DFT results

orthorhombic CV (space group Cmcm, orthorhombic) was studied in HSE06, where its density of states within about 0.2 eV of the Fermi energy equals 0.325 states/eV per atom and its average band velocity magnitude at EF equals 6.627 10⁵ m/s. Ni2CuAl3 (space group Cmmm) was studied in LDA, where its enthalpy of formation equals -0.6 eV per atom. cubic AgF6Fr2Ga (space group Fm-3m, cubic) was studied in HSE06 (remark: without LO-TO splitting), where its maximum zone-center phonon frequency (no LO-TO splitting) equals 498 cm^-1. Within r2SCAN, orthorhombic Al4InN5 (space group Imm2, orthorhombic) (ε_biax = -3% in the (001) plane) is found to have a longest Al–X distance (X = first-shell neighbor) of 1.906 Å and a strain perpendicular to the (001) plane of 3.149 %. rhombohedral Se2Zr (space group R3m, rhombohedral) was studied in LDA, where its density of states within about 0.2 eV of the Fermi energy equals 0.617 states/eV per atom and its average band velocity magnitude at EF equals 1.868 10⁵ m/s. KGaSn (space group P63/mmc) was studied in HSE06, where its calculated lowest direct band-gap energy E_dir equals 0.507 eV and its direction-averaged hole mass mh (harmonic mean) equals 0.064 m_e. tetragonal C2CsCu (space group P42/mmc, tetragonal) (uniaxial strain ε = +1.5% along [110]) was studied in HSE06, where its calculated lowest direct band-gap energy E_dir equals 2.858 eV. Within r²SCAN-L, hexagonal CFO3Y (space group P-62m, hexagonal) is found to have a cell volume per atom of 11 Å³/atom. Within PBEsol, hexagonal Pd2Si is found to have a cell volume per atom of 14 Å³/atom. As measured, it has a volume of 13.94 Å³/atom (diffraction). cubic Ca2CdH6 (space group Fm-3m, cubic) was studied in r2SCAN, where its theoretical density equals 3.258 g/cm³, its avg. NN distance rNN equals 2.099 Å, its unit-cell parameter a equals 7.398 Å and its ⟨d⟩ from the Ca site to its 12 NNs equals 2.618 Å. hexagonal AgLiNaSb (space group P63mc, hexagonal) (ε_biax = +1% in the (0001) plane) was studied in WC (remark: without LO-TO splitting), where its maximum zone-center phonon frequency (no LO-TO splitting) equals 330 cm^-1. Within r2SCAN, orthorhombic Be4OTe3 (space group Amm2, orthorhombic) is found to have a cell volume per atom of 19 Å³/atom. GeSi7C2 (space group R3m) was studied in r2SCAN, where its enthalpy of formation equals 0.3 eV per atom. Within r2SCAN, monoclinic Al4N3P (space group Pm, monoclinic) is found to have a unit-cell parameter a of 5.290 Å, a unit-cell edge length b of 3.278 Å, a unit-cell parameter c of 5.756 Å, a theoretical density of 3.009 g/cm³, an avg. NN distance rNN of 1.945 Å and a lattice parameter β (conventional cell) of 90.52 degrees. BaSrInGaAl2 (space group Imm2) was studied in HSE06, where its calculated Eg equals 0.0 eV. Within HSE06, tetragonal As3In6P2Sb (space group P-4m2, tetragonal) is found to have an enthalpy of formation of -0.3 eV per atom.